Calculated properties

Co$_2$Cu (space group P2/m)
functional: PET-OMat-S (machine-learned potential)
cell volume per atom: 11.2 Å³ per atom

HfMoO5 (space group Pmn21)
functional: PBEsol
cell volume per atom: 14.1 Å³ per atom

Ba2Sr2HfNbTi2O12 (space group P-4m2)
functional: r2SCAN
cell volume per atom: 13.2 Å³ per atom

AlGa$_3$As$_4$ (space group Pm$\bar{3}$m)
functional: PBEsol
cell volume per atom: 18.5 Å³ per atom

HfZrZn$_2$ (space group P4mm)
functional: PBE
cell volume per atom: 18.7 Å³ per atom

tantalum tetratelluride (space group P4/mcc)
functional: PBE
cell volume per atom: 30.5 Å³ per atom
experiment: TaTe4 (P4cc): volume = 28.89 Å³/atom (diffraction)

rutile (titanium dioxide)
functional: r2SCAN
cell volume per atom: 10.4 Å³ per atom
experiment: volume = 10.39 Å³/atom (diffraction)

gold(I) iodide (space group P4$_2$/ncm)
functional: PET-OMAD-S+D3(BJ) (machine-learned potential)
cell volume per atom: 27.8 Å³ per atom
experiment: volume = 32.48 Å³/atom (diffraction)

MnCo$_3$ (space group R$\bar{3}$m)
functional: PBEsol
cell volume per atom: 10.9 Å³ per atom

α-cristobalite SiO2 (space group P41212)
functional: r2SCAN
cell volume per atom: 14.3 Å³ per atom
experiment: volume = 14.35 Å³/atom (diffraction)

Ga$_2$AsSb (space group Cm)
functional: PBEsol
cell volume per atom: 25.6 Å³ per atom

chalcopyrite silver gallium sulfide (space group I$\bar{4}$2d)
functional: PET-OMAD-S (machine-learned potential)
cell volume per atom: 21.0 Å³ per atom
experiment: volume = 21.15 Å³/atom (diffraction)

NiCu$_2$ (space group Fm$\bar{3}$m)
functional: PBE
cell volume per atom: 13.8 Å³ per atom

Pb$_3$Se$_2$Te (space group P2$_1$/m)
functional: PBEsol
cell volume per atom: 30.0 Å³ per atom

lithium metasilicate (space group Cmc2$_1$)
functional: MACE-MPA-0 (machine-learned potential)
cell volume per atom: 10.2 Å³ per atom
experiment: volume = 9.84 Å³/atom (diffraction)

FeCoNi$_2$ (space group Pmmm)
functional: EAM (force field)
cell volume per atom: 11.1 Å³ per atom

GeScSbS4 (space group F222)
functional: PBEsol
cell volume per atom: 21.3 Å³ per atom

zinc-blende SiGe (space group F-43m)
functional: PBEsol
cell volume per atom: 21.5 Å³ per atom

In$_4$P$_2$AsSb (space group Pmm2)
functional: PET-MAD-S 1.6+D3(BJ) (machine-learned potential)
cell volume per atom: 28.1 Å³ per atom

BiSbTe$_3$ (space group R3m)
functional: PBE+D3(BJ)
cell volume per atom: 32.3 Å³ per atom

lautite (CuAsS) (space group Pnma)
functional: SevenNet-l3i5 (machine-learned potential)
cell volume per atom: 19.9 Å³ per atom
experiment: volume = 19.35 Å³/atom (298 K, diffraction)

cubic gallium nitride
functional: PBE
cell volume per atom: 11.8 Å³ per atom
experiment: GaN (P63mc): volume = 11.52 Å³/atom (diffraction)

ZrVB$_4$ (space group Immm)
functional: MACE-MPA-0 (machine-learned potential)
cell volume per atom: 9.2 Å³ per atom

cadmium antimonide (space group Pbca)
functional: PET-OMAD-S+D3(BJ) (machine-learned potential)
cell volume per atom: 27.0 Å³ per atom
experiment: volume = 28.46 Å³/atom (diffraction)

SiC$_7$ (space group P$\bar{4}$3m)
functional: Tersoff (force field)
cell volume per atom: 6.7 Å³ per atom

NaCdSb (space group Pnma)
functional: MACE-MPA-0 (machine-learned potential)
cell volume per atom: 27.5 Å³ per atom

Zr$_3$SnGeC$_3$ (space group R3m)
functional: PBE
cell volume per atom: 17.9 Å³ per atom

TaW5 (space group P2/m)
functional: PET-OMat-S (machine-learned potential)
cell volume per atom: 16.4 Å³ per atom

Sc$_2$AsPO$_8$ (space group I$\bar{4}$m2)
functional: MACE-MPA-0 (machine-learned potential)
cell volume per atom: 11.5 Å³ per atom

CdHg$_2$Te$_3$ (space group Imm2)
functional: PET-OMat-S (machine-learned potential)
cell volume per atom: 36.8 Å³ per atom

Ag$_2$Ga$_2$Se$_3$S (space group C2)
functional: MACE-MPA-0 (machine-learned potential)
cell volume per atom: 24.9 Å³ per atom

TiTaGeSi3 (space group C2)
functional: PET-OMAD-S (machine-learned potential)
cell volume per atom: 14.5 Å³ per atom